DFT results

[DFT-HSE06] Al2As7Ga4In (R3m, no. 160): calculated widest gap near the Fermi level = 1.045 eV, calculated gap between filled and empty levels = 1.045 eV
[BLYP] Au4Pd3Sc2 (C2/m, no. 12), (001) slab, 8.0 Å thick film: work function = 4.33 eV
[DFT-r2SCAN] NbS2, Nb-site vanadium in a sheet, substituted fraction x = 1/12 (remark: doubtful): work function = 5.46 eV
[DFT-PBEsol] FeGeRh2 (I4/mmm, no. 139): elastic constant C12 = 192.4 GPa, elastic constant C13 = 191.7 GPa, elastic constant C33 = 301.1 GPa, elastic constant C44 = 84.89 GPa, largest spin moment on one atom = 3.015 μB, Poisson's ratio (Hill average) = 0.352
[PBEsol+SOC] AlCoY2 (P4/mmm, no. 123), (110) slab, 4.8 Å thick film: density of states within about 0.2 eV of the Fermi level = 1.339 states/eV per atom, largest spin moment on one atom = 0.929 μB, largest orbital moment on one atom, in size = 0.083 μB
[DFT-r2SCAN] C3Hf2Zr (I4/mmm, no. 139), (110) slab, 9.3 Å thick film: work function = 3.96 eV
[r2SCAN+SOC] Br2Cl4Cs2Sn (I4/mmm, no. 139), (100) slab, 3.8 Å thick film (remark: doubtful: it includes the strain energy of another functional's geometry): surface energy = 0.12 J/m²
[HISS] NbNi3, (0001) film, about 13 Å thick: work function = 5.02 eV
[DFT-r2SCAN] low-temperature orthorhombic La2NiO4: largest spin moment on one atom = 1.659 μB; vs lab value: ordered moment = 1.7 μB (for Ni, roughly, by neutron diffraction)
[DFT-r2SCAN] AuC2Na (P4/mmm, no. 123), (110) slab, 10.5 Å thick film: ionization energy = 5.58 eV
[DFT-r2SCAN] TlCl (Fm-3m), (001) surface, 19.0 Å film: surface energy = 0.08 J/m²
[GAM] BaNPt (P4_2/mmc, no. 131): density of states within about 0.4 eV of the Fermi level = 0.351 states/eV per atom
[DFT-HSE06] AlGa5Sn (P4/mmm, no. 123): density of states within about 0.4 eV of the Fermi level = 0.334 states/eV per atom
[DFT-PBEsol] AuGa6Ru5 (Immm, no. 71), (001) slab, 19.1 Å thick film: surface energy = 1.96 J/m²
[vdW-DF-cx] BaCo2Ga9 (P6/mmm): density of states within about 0.4 eV of the Fermi level = 0.230 states/eV per atom
[DFT-r2SCAN] Ag2Ba3Mg (P4/mmm, no. 123), point defect Au_Ag, substituted fraction x = 1/8: substitution energy = -1.06 eV
[DFT-PBEsol] Li2BaSiTe4 (I-42m), neutral Li-on-Si antisite, 32-atom cell (remark: doubtful: the moment doesn't fit the electron count, so bands are partly filled on this k-mesh): net spin moment of the cell = 1.402 μB, largest spin moment on one atom = 0.117 μB
[HSE12] BNiRh2Sc (P4/mmm, no. 123): density of states within about 0.4 eV of the Fermi level = 0.045 states/eV per atom
[DFT-r2SCAN] CuMn4Ti5 (P4/mmm, no. 123) (remark: doubtful): density of states within about 0.2 eV of the Fermi level = 0.922 states/eV per atom, spin polarisation near the Fermi level = -47.54 %, largest spin moment on one atom = 2.357 μB
[DFT-HSE06] AgAl (P4/mmm), (100) surface, 7.1 Å film (remark: doubtful): density of states within about 0.2 eV of the Fermi level = 0.362 states/eV per atom
[DFT-r2SCAN] Ga3Mg4Pt2 (C2/m, no. 12), (001) slab, 10.9 Å thick film: work function = 3.71 eV
[DFT-HSE06] Ti2InGa (P4/mmm): calculated band gap = 0.00 eV
[PET-OMat-S (machine-learned potential)] O3SnSr (Imma, no. 74), point defect K_Sr, substituted fraction x = 1/6: substitution energy = 4.29 eV
[DFT-HSE06] Rb2ZrF6 (P-3m1), Cl substituting for F, 1 in 18: substitution energy = 2.33 eV
[rev-vdW-DF2] InVCGe (R3m), sheet, 2 layers: mean distance to the nearest neighbour = 2.320 Å, height between the outermost atoms = 13.19 Å, mean spacing of the layers = 8.238 Å
[v2-sregTM] MoRh9Ta2 (P4/mmm, no. 123), neutral point defect Mo_Ta, 48-site supercell: density of states within about 0.4 eV of the Fermi level = 0.663 states/eV per atom
[HSEsol] Sr6Sn2O (P21/c), neutral Sr vacancy (site 3 of 3), 36-atom cell (remark: doubtful): calculated gap between filled and empty levels = 0.142 eV, net spin moment of the cell = 2 μB
[DFT-PBEsol] Ag2F5Zn (Cmcm, no. 63), (001) slab, 15.9 Å thick film: density of states within about 0.2 eV of the Fermi level = 0.580 states/eV per atom
[evGW0@r2SCAN] Pd2Se3 (Cmcm, no. 63): calculated smallest direct gap = 0.809 eV
[N12] O3PTl (P2_1/c, no. 14), (001) slab, 6.0 Å thick film: calculated smallest direct gap = 4.285 eV
[DFT-PBEsol] ScRuIn, (10-10) film, about 11 Å thick (on the ordered crystal's own axes), with Cd for the outermost In: mean distance to the nearest neighbour = 2.708 Å, height between the outermost atoms = 9.659 Å, distance from a replaced site to the nearest atom of the rest of the film = 2.779 Å
[DFT-r2SCAN] Pt4Rh5 (I4/mmm, no. 139): lattice constant a = 8.199 Å, lattice constant c = 3.859 Å, density = 16.58 g/cm³, mean distance to the nearest neighbour = 2.699 Å, shortest distance between two atoms = 2.661 Å